1T-hafnium(IV) sulfide [P3̄m1], +3% biaxial strain in (0001), no Poisson relaxation
functional: MACE-MPA-0+D3(BJ) (machine-learned potential)
remark: without LO-TO splitting
highest optical phonon frequency at Γ: 313 cm^-1
experiment: unstrained HfS2 (1T, P-3m1): highest zone-centre phonon = 337.4 cm⁻¹ (single crystal, 300 K, Raman scattering)

βII-trilithium vanadate
functional: GGA-PBE
remark: without LO-TO splitting
highest optical phonon frequency at Γ: 821 cm^-1
experiment: highest zone-centre phonon = 884 cm⁻¹ (powder, infrared absorption)